Computed values

cubic SeZn was studied in PET-MAD-S 1.6 (machine-learned potential), where its isotropic shear modulus μ (Hill approximation) equals 29.85 GPa, its Young's modulus E in the Hill approximation equals 76.94 GPa, its c11 equals 86.22 GPa, its c12 equals 47.93 GPa and its c44 equals 40.20 GPa. In the lab, it shows a shear modulus of 28.9 GPa (polycrystal, ultrasonic pulse-echo overlap), a Young's modulus of 69 GPa, a C11 of 81 GPa (cubic ZnS structure), a C12 of 48.8 GPa (298 K) and a C44 of 44.1 GPa (cubic ZnS structure).

Within GW (G₀W₀@LDA), CuAu-ordered Al0.5Ga0.5As ((110) biaxial strain, ε = +3%) is found to have a calculated energy gap of 0.83 eV.

Within RPBE, ordered Cd0.75Zn0.25S0.5Se0.5 (P3m1, trigonal) (remark: doubtful: it includes the strain energy of another functional's geometry) is found to have an E_form of -0.59 eV/atom.

Within MS2, TaP (P-6m2) is found to have a V/N of 15.7 Å³/atom.

Within LDA, hcp Zr is found to have a DOS near E_F (about ±0.2 eV) of 1.030 states/eV per atom.

Within PBE, Au3Bi2PtSn2 (P3m1, trigonal) (at 1 GPa) is found to have a length of lattice vector a of 4.444 Å, a lattice parameter c of 11.35 Å, a density of 12.33 g/cm^3, a ⟨d_NN⟩ of 2.833 Å, a min. Bi–1NN distance of 2.879 Å and a first-shell Bi bond distance (max.) of 3.004 Å.

Within PBEsol, CaGaN2Tl (Cm, monoclinic) is found to have a hole eff. mass (directional harmonic avg.) of 0.428 m_e.

AlO6V3 (R3, rhombohedral) (+2.4% axial strain in the [0001] direction) was studied in PBE, where its mean lateral strain ε_lat equals -0.748 %.

ScPb2NbO6 (Pmm2) (-4.5% biaxial strain in the (010) plane) was studied in SevenNet-l3i5 (machine-learned potential), where its V/N equals 13.6 Å³/atom.

Within HSE03, ordered AlP0.75As0.25 (R3m, rhombohedral) (sheared by +2.25% between the [1-100] and [0001] axes) is found to have a calculated smallest valence-to-conduction band gap at the same k-point of 2.741 eV.

Within GFN1-xTB (tight binding), ordered Zr0.25Ti0.75O2 (C222, orthorhombic) (+1% axial strain in the [010] direction) is found to have a V/N of 10.9 Å³/atom.

Within Stillinger-Weber (force field), Zn7SSe6 (Imm2) (+1.2% uniaxial strain along [100]) is found to have a V/N of 22.5 Å³/atom.

An ultrathin sheet of GaTe (isotropic in-plane strain of +3%) was studied in PBEsol, where its calculated energy gap equals 1.23 eV.

Sr2MnNbO6 (I4/mmm) was studied in PBE+U, where its highest spin moment of any atom equals 3.780 μB.

Ta10Ge3Si3 (Fmm2) (+2% uniaxial strain along [001]) was studied in PBE, where its V/N equals 16.6 Å³/atom.

Ge2S3Te (P3m1) was studied in PBE+D3(BJ), where its E_form equals -0.25 eV/atom.